Sb2Te3 (R-3m): theory against experiment

Formation energy. Calculations give -0.121 eV/atom with PBEsol, -0.158 eV/atom with PET-MAD-S 1.6+D3(BJ) (machine-learned potential), -0.13 eV/atom with optB88-vdW, -0.135 eV/atom with r2SCAN+D4, -0.135 eV/atom with r2SCAN+D3(BJ), -0.144 eV/atom with MACE-MPA-0+D3(BJ) (machine-learned potential), -0.143 eV/atom with SevenNet-l3i5+D3(BJ) (machine-learned potential), -0.135 eV/atom with PBE+D3, -0.126 eV/atom with PBE+D3(BJ), -0.149 eV/atom with SevenNet-0+D3(BJ) (machine-learned potential), -0.125 eV/atom with LDA, -0.114 eV/atom with PBEsol+D3(BJ), 0.042 eV/atom with r2SCAN+rVV10 and -0.128 eV/atom with PET-OMat-S+D3(BJ) (machine-learned potential). Measurements give -56.5 kJ/mol, or -0.117 eV/atom (formation enthalpy, rhombohedral, 298 K) and -59.05 kJ/mol, or -0.1224 eV/atom (formation enthalpy, powder, 298 K, EMF with glycerol electrolyte).

Bulk modulus. Calculations give 34.17 GPa with rev-vdW-DF2, 25.38 GPa with PET-OMat-S+D3(BJ) (machine-learned potential), 29.3 GPa with PET-MAD-S 1.6+D3(BJ) (machine-learned potential), 47.88 GPa with PET-OMAD-S+D3(BJ) (machine-learned potential), 40.64 GPa with PBE+D3(BJ), 37 GPa with PBEsol, 43.32 GPa with SevenNet-0+D3(BJ) (machine-learned potential), 46.45 GPa with LDA, 18.32 GPa with optB88-vdW, 46.77 GPa with vdW-DF-cx, 29.76 GPa with revPBE+D3 and 39.59 GPa with SevenNet-l3i5+D3(BJ) (machine-learned potential). Experiment gives 30.2 GPa (powder, high-pressure X-ray diffraction), 44.8 GPa (single crystal), 36.1 GPa (alpha, rhombohedral, powder, equation of state from earlier experiments) and 40 GPa (equation of state with B' = 4.0).

Shear modulus. Calculations give 15.22 GPa with PET-OMat-S+D3(BJ) (machine-learned potential), 13.83 GPa with optB88-vdW, 12.19 GPa with SevenNet-0+D3(BJ) (machine-learned potential), 21.03 GPa with PET-OMAD-S+D3(BJ) (machine-learned potential), 25.8 GPa with PBE+D3(BJ), 28 GPa with LDA, 21.09 GPa with revPBE+D3, 16.88 GPa with SevenNet-l3i5+D3(BJ) (machine-learned potential), 27.46 GPa with vdW-DF-cx, 17.99 GPa with PET-MAD-S 1.6+D3(BJ) (machine-learned potential), 24 GPa with PBEsol and 21.34 GPa with rev-vdW-DF2. Experiment gives 18 GPa (polycrystal, 300 K, resonant ultrasound).